Calculations on β-disodium disulfide (P63/mmc) with optB88-vdW yield a volume of 21.9 Å³ per atom. Experimentally, Na2S2 (R-3m) has a volume of 26.23 Å³/atom (diffraction).

With LDA, we obtain for pyrochlore yttrium dititanate a formation energy of -3.72 eV per atom. Measurements on it find a formation enthalpy of -3870 kJ/mol (powder, 298.15 K, oxide melt solution calorimetry).

With r²SCAN+D4, we obtain for YNi2B2C (I4/mmm) a volume of 10.6 Å³ per atom.

With optB86b-vdW, we obtain for cubic rubidium tetrahydroborate (F-43m) a bulk modulus of 15 GPa. In experiments on RbBH4 (Fm-3m), the bulk modulus is 14.5 GPa.

Calculations on calcite CaCO3 (R-3c) with r²SCAN+D4 yield a static dielectric constant of 8.6. Experimentally, it has a static permittivity of 8 (calcite).

With SCAN, we obtain for mercury thioindate (Fd-3m) a lattice constant a of 10.911 Å. Experiment gives HgIn2S4 (Fd-3m) a = 10.812 Å (spinel).

With HSEsol, we obtain for orthorhombic calcium zirconium oxide a lattice constant a of 5.718 Å, a lattice constant b of 7.942 Å and a lattice constant c of 5.532 Å. Experimentally, it has a = 4.02 Å (perovskite, pseudocubic cell, on the paper's own axes).

Calculations on Heusler Rh2MnGe with r2SCAN yield a lattice constant a of 6.039 Å. As measured, it has a = 6.03 Å (L2_1 Heusler).